Calculations on Y<sub>3</sub>Al<sub>2</sub> (P4<sub>2</sub>/mnm, no. 136) (-1.2% uniaxial strain parallel to [001]) with LDA yield a volume of 24.1 A^3/atom.

Calculations on LaAgOSe (P3m1, no. 156) with HSE06+D3(BJ) yield a theoretical electronic band gap of 0.92 eV.

Calculations on RuCo2NiSi8 (C2/m) (-0.5% biaxial strain in the (010) plane) with SevenNet-0 (machine-learned potential) yield a volume of 13.5 A^3/atom.

With PET-MAD-S 1.6+D3(BJ) (machine-learned potential), we obtain for InAl2F9 (P4/mmm) a ΔE<sub>f</sub> of -3.40 eV/atom.

With PBEsol, we obtain for Ca<sub>2</sub>HgB<sub>2</sub>O<sub>6</sub> (R-3m, no. 166) (remark: doubtful: it includes the strain energy of another functional's geometry) a ΔE<sub>f</sub> of -2.29 eV/atom.

With PBE0, we obtain for CaBaHf<sub>2</sub>O<sub>6</sub> (P4/mmm, no. 123) a theoretical E<sub>g</sub>^dir of 6.261 eV.

In experiments on unstrained WS2 (P63/mmc), the volume is 17.68 Å³/atom (diffraction). Calculations on WS2 (P63/mmc) (-1.5% biaxial strain in the (0001) plane) with GFN1-xTB (tight binding) yield a volume of 16.7 A^3/atom.

With HSE06, we obtain for a 2D slab of InScSTe<sub>2</sub> (under an in-plane biaxial strain of -1%) (remark: doubtful) an electron affinity χ of 4.42 eV.